Calculated properties

We ran HSE12s on CaAuH3 in R3m and found that its electron band mass is 0.34 m_e.

We ran DFT-LDA on TiAs (titanium arsenide) in #194 ([112̄0] axis strained uniaxially by +1.5%) and found that its mean density of states in a window of roughly ±0.2 eV centred on EF is 0.425 states/eV per atom, its strain energy is 1.774 meV per atom and its uniaxial stress σ (positive in tension) is 2.286 GPa.

We ran DFT (PBEsol) on Co8Al3C in P422 (on the lattice of W8Al3C) and found that its mean density of states in a window of roughly ±0.4 eV centred on EF is 1.451 states/eV per atom, its spin polarization near the Fermi level is -71.66 % and its highest spin moment of any atom is 1.442 μ_B.

We ran AM05+SOC on TaRu₅Si₄ (tantalum ruthenium silicide) in #123 (at 4 GPa) and found that its mean density of states in a window of roughly ±0.2 eV centred on EF is 0.364 states/eV per atom.

When Cl1 H1 S1 Tl2 in #99 is calculated with r2SCAN meta-GGA, the formation energy per atom is -0.62 eV per atom.

We ran r2SCAN meta-GGA on C1 N2 Ta2 V1 in #40 and found that its formation energy per atom is -0.92 eV per atom.

When TiNb₂N₃ (titanium niobium nitride) in #194 is calculated with vdW-DF3-opt2, the average volume per atom is 10.2 A^3/atom.

When alpha-ZnCl₂ is calculated with r2SCAN meta-GGA, the average volume per atom is 25.8 A^3/atom. As measured, ZnCl2 (P21/c) has a volume of 25.33 Å³/atom (diffraction).

We ran DFT (PBEsol) on Ge2 Pb3 Sn1 in #156 and found that its average volume per atom is 33.0 A^3/atom.

We ran DFT-LDA on tetradymite-type Bi₂Te₂Se ([11̄00] axis strained uniaxially by +3%) and found that its wavenumber of the lowest-lying optical phonon at the Brillouin zone centre (negative if imaginary) is 41.73 cm⁻¹.

We ran HSE06 hybrid DFT on Ba1 Cl1 H1 O1 in #186 and found that its computed smallest valence-to-conduction band gap at the same k-point is 6.459 eV.

We ran DFT (PBEsol) on ordered La₃N₂Se₀.₅S₀.₅ in #12 and found that its average volume per atom is 20.4 A^3/atom.

When Hg3 S4 Se2 Zn3 in #8 is calculated with DFT (PBEsol), the electron band mass is 0.05 m_e.

We ran WC on intermetallic Ir₂RhCu in #25 and found that its mean density of states in a window of roughly ±0.2 eV centred on EF is 1.046 states/eV per atom and its average vF is 3.395 10⁵ m/s.

We ran HISS on intermetallic V₂Fe in #164 (remark: without LO-TO splitting) and found that its maximum zone-center phonon frequency (no LO-TO splitting) is 336 cm⁻¹.

When intermetallic Cu₅In in #12 is calculated with PET-OMat-S (machine-learned potential) (remark: without LO-TO splitting), the maximum zone-center phonon frequency (no LO-TO splitting) is 227 cm⁻¹.

When ordered MoS₁.₇₅Te₀.₂₅ in #160 is calculated with HISS (remark: doubtful: the run may have ended in a false, metastable or unconverged electronic or spin state), the computed energy gap is 0.00 eV.

When Pd4PtAg4 in I4/mmm (-1% uniaxial strain along [001]) is calculated with EAM (force field), the average volume per atom is 15.5 A^3/atom.

When CaZnO₂ (calcium zinc oxide) in #141 is calculated with DFT (PBEsol), the wavenumber of the lowest-lying optical phonon at the Brillouin zone centre (negative if imaginary) is -124.8 cm⁻¹.

When FrLuS₂ (francium lutetium sulfide) in #194 is calculated with TASK, the computed smallest valence-to-conduction band gap at the same k-point is 4.314 eV.

We ran HISS on Be2 Bi1 Ge2 Sb3 in #5 (constrained to the Be₂Si₂BiSb₃ lattice) and found that its computed smallest valence-to-conduction band gap at the same k-point is 0.953 eV.

We ran RS-DDH on Ca1 Cu2 S4 Si1 in #121 and found that its computed smallest valence-to-conduction band gap at the same k-point is 3.378 eV.

We ran DFT-LDA on ScRhSe (scandium rhodium selenide) in #216 and found that its average volume per atom is 17.7 A^3/atom.

When Cd1 Na1 O4 P1 in #82 ((100) in-plane biaxial strain of +3%) is calculated with r2SCAN meta-GGA, the strain energy is 5.918 meV per atom and the average in-plane stress (tensile positive) is 2.022 GPa.